Task: estimate the MEAM (force field) result for Fe₄CoNi₃ [I4/mmm] (+3% uniaxial strain along [001]).
Answer: E_strain 6.390 meV per atom and applied uniaxial stress (σ > 0 for tension) 6.032 GPa

Task: estimate the GFN1-xTB (tight binding) result for In4PAs2Sb [R3m] (remark: without LO-TO splitting).
Answer: ω_max(Γ) 327 cm⁻¹

Task: estimate the PBE result for BaSr₂Ti₃O₉ [P3̄m1].
Answer: volume 12.6 Å³ per atom

Q: What does r²SCANh give for NaNiO₂ [P1̄] (on the lattice of NaMnO2)?
A: The magnetization M is 0.00 μB per atom.

Q: What does PBE+D2 give for In₂GaSb₂As [Imm2]?
A: The calculated energy gap is 0.00 eV.

Q: What does MS2 give for Tl2CdSnTe4 [I-42m] (+1.5% uniaxial strain along [110])?
A: The calculated minimum direct band gap is 0.731 eV.

Task: estimate the PBEsol result for HFeS2 [Cmcm] (remark: doubtful).
Answer: length of lattice vector a 3.338 Å, b 14.65 Å, length of lattice vector c 4.368 Å, D_calc 3.761 g cm⁻³, average nearest-neighbor distance ⟨dNN⟩ 1.919 Å and shortest H–X distance (X in the first shell) 1.624 Å

Q: What does PBEsol give for AlGaO₃ [R3c]?
A: The bulk modulus K is 229 GPa.

Q: What does SCAN give for VNbCN [P3m1] (+1.5% biaxial strain in the (0001) plane)?
A: The volume is 10.0 Å³ per atom.

Task: estimate the GW (G0W0 from PBE) result for β-SiC (+3% uniaxial strain along [110], other dimensions held).
Answer: calculated minimum direct band gap 5.284 eV
In experiments on unstrained SiC (3C, F-43m), the smallest direct gap is 5.8 eV (X5v-X1c critical point transition, assigned with band calculation, reflectivity).

Q: What does SevenNet-l3i5 (machine-learned potential) give for cubic NbN (remark: without LO-TO splitting)?
A: The ω_max(Γ) is 372 cm⁻¹.

Q: What does PBE+D3(BJ) give for Al₄Te₂SeS [P3m1] (-1.5% biaxial strain in the (0001) plane)?
A: The lowest ω_opt(Γ) (< 0 if imaginary) is 21.35 cm⁻¹.

Task: estimate the PET-OMat-S (machine-learned potential) result for MnPt₆Ni₅ [P4/mmm] (remark: without LO-TO splitting).
Answer: ω_max(Γ) 265 cm⁻¹

Task: estimate the PBEsol result for Ga₂Al₄As₃Sb₃ [Cm] (-1.5% biaxial strain in the (100) plane).
Answer: first-shell Sb bond distance (max.) 2.653 Å and (100) out-of-plane strain 1.463 %

Q: What does r2SCAN give for MoSiO₄ [Cmmm] (remark: doubtful: it includes the strain energy of another functional's geometry)?
A: The heat of formation is -2.45 eV atom⁻¹.

Task: estimate the PBE result for AgIn [P4/mmm] (+1% biaxial strain in the (100) plane, other dimensions held) (remark: without LO-TO splitting).
Answer: ω_max(Γ) 117 cm⁻¹

Q: What does PBEsol give for La₂NP [R3̄m] (-4.5% biaxial strain in the (0001) plane, other dimensions held)?
A: The calculated energy gap is 0.00 eV.

Q: What does WC give for Sc₂AlN₃ [P3̄m1]?
A: The average electron effective mass is 0.29 mₑ.

Q: What does PBEsol give for Hf₃Ge₃N₈ [R3]?
A: The calculated energy gap is 1.18 eV.

Task: estimate the PBE result for ScBN2 [P3m1].
Answer: lowest ω_opt(Γ) (< 0 if imaginary) 29.60 cm⁻¹, direction-averaged optical dielectric constant 7.615, isotropically averaged refractive index n(λ → ∞) 2.760 and ne − no -0.169

Task: estimate the HSE06 result for GaSb (at 2 GPa) (remark: doubtful: the step to a band edge, which was taken from another method's bands, may not hold here).
Answer: calculated energy gap 1.15 eV
Experimentally, GaSb (cubic, F-43m) at ambient pressure has a band gap of 0.72 eV (300 K).

Task: estimate the WC result for Mn₂Co₂N [P4/mmm].
Answer: mean density of states in a window of roughly ±0.2 eV centred on EF 1.351 states/eV per atom, DOS spin polarization near EF 13.50 % and maximum local spin moment 1.712 Bohr magnetons

Q: What does r2SCAN give for Sc2Ru3Co3C2 [P-4m2]?
A: The heat of formation is -0.25 eV atom⁻¹.

Task: estimate the WC result for Ru₄HfTaSi₄ [P4/mmm].
Answer: mean density of states in a window of roughly ±0.2 eV centred on EF 0.563 states/eV per atom

Task: estimate the r2SCAN result for θ-CuGa₂ (+3% biaxial strain in the (001) plane).
Answer: lowest ω_opt(Γ) (< 0 if imaginary) 80.03 cm⁻¹

Task: estimate the r2SCAN result for NaLi₅Bi₂ [P3m1].
Answer: calculated minimum direct band gap 1.038 eV

Task: estimate the r2SCAN result for AgCuAl₂ [R3m] (+2% biaxial strain in the (11-20) plane).
Answer: mean density of states in a window of roughly ±0.2 eV centred on EF 0.271 states/eV per atom, E_strain 6.976 meV per atom and ⟨σ∥⟩ (tension positive) 3.570 GPa

Task: estimate the MACE-MPA-0 (machine-learned potential) result for WHfO₄ [Cmmm] (remark: doubtful: it relaxed to a cell whose proportions differ from the given one's by over 8%; without LO-TO splitting).
Answer: ω_max(Γ) 664 cm⁻¹

Q: What does LDA give for tetragonal ZrO₂ (+3.6% uniaxial strain along [110])?
A: The total (electronic + ionic) dielectric constant is 60.2.
In the lab, unstrained ZrO2 (tetragonal, P42/nmc) shows a static permittivity of 26 (ceramic, 298 K, at 100 kHz).

Task: estimate the PBE result for TaNb₂VO₁₀ [Amm2] (+1% biaxial strain in the (100) plane).
Answer: calculated minimum direct band gap 1.777 eV

Q: What does PBEsol give for TiNbRu2 [Fm-3m]?
A: The mean Fermi velocity ⟨vF⟩ is 3.422 10⁵ m/s, the isotropic shear modulus μ (Hill approximation) is 73.20 GPa, the aggregate Young's modulus Y (VRH) is 199.8 GPa, the elastic stiffness coefficient c11 is 323.0 GPa, the elastic stiffness coefficient c12 is 207.2 GPa and the elastic stiffness coefficient c44 is 85.65 GPa.

Q: What does PET-OMAD-S (machine-learned potential) give for CdTe (+0.5% uniaxial strain along [001]) (remark: without LO-TO splitting)?
A: The ω_max(Γ) is 144 cm⁻¹.
In the lab, unstrained CdTe (F-43m) shows a highest zone-centre phonon of 141 cm⁻¹ (Raman scattering).